defect chalcopyrite zinc aluminum telluride
functional: N12
atomic volume: 30.2 A^3/atom

orthorhombic ScAlO$_2$Cl$_2$ in #25
functional: HSE06+D3
atomic volume: 17.0 A^3/atom

L10 AuCu, +1% [100] uniaxial strain
functional: EAM (force field)
atomic volume: 14.1 A^3/atom
experimental value: unstrained AuCu (P4/mmm): volume = 14.39 Å³/atom (diffraction)

rhombohedral RbCsBr$_2$ in #166
functional: LDA
atomic volume: 40.1 A^3/atom